## K$_{2}$PbCd$_{2}$Te$_{4}$ (C2/m)
HSE06 results
shortest distance from Pb to its first shell of neighbours: 3.267 Å
longest distance from Pb to its first shell of neighbours: 3.798 Å

## CeWO$_{4}$ (C2/c)
r²SCAN results
density of states within about 0.4 eV of the Fermi level: 0.447 states/eV per atom
spin polarisation near the Fermi level: -19.84 %
largest spin moment on one atom: 0.768 μB

## AgAlS$_{2}$ (silver aluminium sulfide) (Aem2)
PBEsol results
volume: 20.8 Å³ per atom
lab value: AgAlS2 (P3m1): volume 18.14 Å³/atom (diffraction)

## TaPt$_{2}$S$_{4}$Te$_{2}$ (C2/m), +3% (001) biaxial strain
r²SCAN results
volume: 24.5 Å³ per atom

## Pb3O4 (P42/mbc), -2.4% uniaxial strain along [110]
r²SCAN results
mean electron mass: 0.38 electron masses

## MnFe$_{3}$ (R-3m)
SCAN results
remark: doubtful: it includes the strain energy of another functional's geometry
energy of formation: 0.14 eV per atom

## body-centered tetragonal niobium dioxide (I4$_{1}$/a), at 1.5 GPa
HSE06 results
remark: without LO-TO splitting
top optical phonon: 842 cm⁻¹

## LaRuCoSi$_{2}$ (I-4m2)
PBEsol results
volume: 16.5 Å³ per atom